* rhombohedral Mn2GaB6 (#166): vdW-DF-cx+SOC magnetic moment 0.60 μB/atom
* full-Heusler FeCo2Ge, +0.8% uniaxial strain parallel to [111]: LAK magnetic moment 1.50 μB/atom; vs measured: unstrained FeCo2Ge (Fm-3m): saturation moment per atom 1.42 μB (polycrystal, saturation magnetisation at 5 K)
* trigonal Cs2PuCl6 (dicesium hexachloroplutonate) (#164), biaxially strained by +0.8% in the (11-20) plane: HSE06 magnetic moment 0.44 μB/atom
* orthorhombic Li3RhO4 (#65), biaxially strained by -2% in the (010) plane: revPBE0 magnetic moment 0.00 μB/atom
* tetragonal Ag2CdVTe4 (#121), -1% uniaxial strain parallel to [001]: HSE06 magnetic moment 0.13 μB/atom
* tetragonal MnAl (manganese aluminum) (#123): HSEsol magnetic moment 1.83 μB/atom
* L12 CrNi3: optB88-vdW+SOC magnetic moment 0.55 μB/atom
* trigonal TbY2AuZn2 (#164): HSE12 magnetic moment 1.07 μB/atom